DFT results

- MoTa (Fd-3m): rev-vdW-DF2 cell volume per atom 16.7 Å3/atom
- Ni9CoMn2 (P4/mmm): MEAM (force field) cell volume per atom 11.2 Å3/atom
- Co2Cr2VNb3 (Cmcm): DFT (PBEsol) cell volume per atom 13.4 Å3/atom
- Pt3NbS3Se5 (P3m1), +1.5% axial strain in the [0001] direction: GFN1-xTB (tight binding) (remark: doubtful: this method may have relaxed the cell to another structure than the given one) cell volume per atom 16.7 Å3/atom
- GaNbO4 (Cmmm): HSE06 hybrid DFT cell volume per atom 10.8 Å3/atom [experiment: GaNbO4 (C2): volume = 12.59 Å³/atom (diffraction)]
- TaHf2Cu6As6 (P-31m), -1.5% (11-20) biaxial strain: optPBE-vdW cell volume per atom 17.1 Å3/atom
- ordered GeSe0.5Te0.5 (Pmn21): rev-vdW-DF2 cell volume per atom 25.9 Å3/atom
- L10 PtFe, at 2 GPa: WC cell volume per atom 13.5 Å3/atom [experiment: PtFe (P4/mmm) at ambient pressure: volume = 13.80 Å³/atom (diffraction)]
- Hg3Cd2S2Se3 (Cm), -3.6% (100) biaxial strain: MACE-MPA-0 (machine-learned potential) cell volume per atom 28.1 Å3/atom
- C14H14N4O6 (P-1): r2SCAN+D3(BJ) cell volume per atom 8.7 Å3/atom [experiment: volume = 9.12 Å³/atom (100 K, diffraction)]
- AgPdHf (I4mm): WC cell volume per atom 17.3 Å3/atom
- Ni8W (I4/mmm), +1.2% axial strain in the [100] direction: HSE06 hybrid DFT cell volume per atom 11.0 Å3/atom
- VS (P63mc): r2SCAN meta-GGA cell volume per atom 20.5 Å3/atom [experiment: VS (P63/mmc): volume = 14.21 Å³/atom (diffraction)]
- Ta8Ru3Cu (P4/mmm): BEEF-vdW cell volume per atom 16.7 Å3/atom
- NiFe (Pm-3m): PET-OMat-S (machine-learned potential) cell volume per atom 11.4 Å3/atom [experiment: NiFe (P4/mmm): volume = 11.49 Å³/atom (diffraction)]
- Sr2SO (Pmma): WC cell volume per atom 21.5 Å3/atom